Simulation summary

formula & space group & theory & result & measured \\
\hline
Mo2NiPd8 & C2/m & r2SCAN & largest spin magnetic moment in an atom-centered sphere 1.07 Bohr magnetons & - \\
K$_2$InVBr$_6$ & P$\bar{1}$, #2 & r2SCAN+U+rVV10 & largest spin magnetic moment in an atom-centered sphere 1.96 Bohr magnetons & - \\
AgSbF$_7$ & Pnma, #62 & r2SCAN & largest spin magnetic moment in an atom-centered sphere 0.46 Bohr magnetons; ΔE (lowest non-altermagnetic order minus lowest altermagnetic order) -0.8 meV per magnetic atom & - \\
Sc$_6$As$_2$S & C2/m, #12 & r2SCAN & largest spin magnetic moment in an atom-centered sphere 0.25 Bohr magnetons & - \\
BiRhIrO$_6$ & P4$_2$nm, #102 & r2SCAN & largest spin magnetic moment in an atom-centered sphere 0.45 Bohr magnetons; average spin splitting in the highest 1 eV of occupied states 0.040 eV; average spin splitting in the lowest 1 eV of unoccupied states 0.023 eV; highest degree of spin polarisation of an electric current 9 %; ΔE (lowest non-altermagnetic order minus lowest altermagnetic order) -2.5 meV per magnetic atom & - \\
NiPdAu2 & P4/mmm & r2SCAN & largest spin magnetic moment in an atom-centered sphere 0.79 Bohr magnetons & - \\
La$_2$TiVS$_6$ & P2$_1$/c, #14 & r2SCAN & largest spin magnetic moment in an atom-centered sphere 2.14 Bohr magnetons; average spin splitting in the highest 1 eV of occupied states 0.021 eV; average spin splitting in the lowest 1 eV of unoccupied states 0.023 eV; ΔE (lowest non-altermagnetic order minus lowest altermagnetic order) 5.1 meV per magnetic atom & - \\
Co$_2$(SeO$_3$)F$_2$ & Pnma, #62 & r2SCAN+U & largest spin magnetic moment in an atom-centered sphere 2.63 Bohr magnetons; ΔE (lowest non-altermagnetic order minus lowest altermagnetic order) -1.8 meV per magnetic atom & - \\
Mn3Ni & Pmmn & r2SCAN & largest spin magnetic moment in an atom-centered sphere 3.64 Bohr magnetons & - \\
NaMnPdO$_4$ & Imma, #74 & r2SCAN+U & largest spin magnetic moment in an atom-centered sphere 3.41 Bohr magnetons; average spin splitting in the highest 1 eV of occupied states 0.123 eV; average spin splitting in the lowest 1 eV of unoccupied states 0.055 eV; ΔE (lowest non-altermagnetic order minus lowest altermagnetic order) 0.0 meV per magnetic atom & - \\
Sc$_3$Zr$_3$FeTe$_2$ & P$\bar{6}$2m, #189 & r2SCAN & largest spin magnetic moment in an atom-centered sphere 1.99 Bohr magnetons & - \\
KRuO$_4$ & I4$_1$/a, #88 & r2SCAN & largest spin magnetic moment in an atom-centered sphere 0.37 Bohr magnetons & ordered moment 0.57 μB (for Ru, 3.5 K, neutron powder diffraction) \\
MnNi$_3$Ga$_2$ & P4/mmm, #123 & r2SCAN & largest spin magnetic moment in an atom-centered sphere 3.75 Bohr magnetons & - \\
FeVO$_4$-IV & - & r2SCAN+U & largest spin magnetic moment in an atom-centered sphere 3.90 Bohr magnetons & FeVO4 (P-1): ordered moment 4.51 μB (for Fe, the largest of three sites, along the ellipse's major axis, at 2 K, by neutron diffraction) \\
VSe3 & P21/m & r2SCAN+rVV10 & largest spin magnetic moment in an atom-centered sphere 1.36 Bohr magnetons & - \\
MnScInTe$_3$ & Pnma, #62 & r2SCAN+rVV10 & largest spin magnetic moment in an atom-centered sphere 4.21 Bohr magnetons; ΔE (lowest non-altermagnetic order minus lowest altermagnetic order) -133 meV per magnetic atom & - \\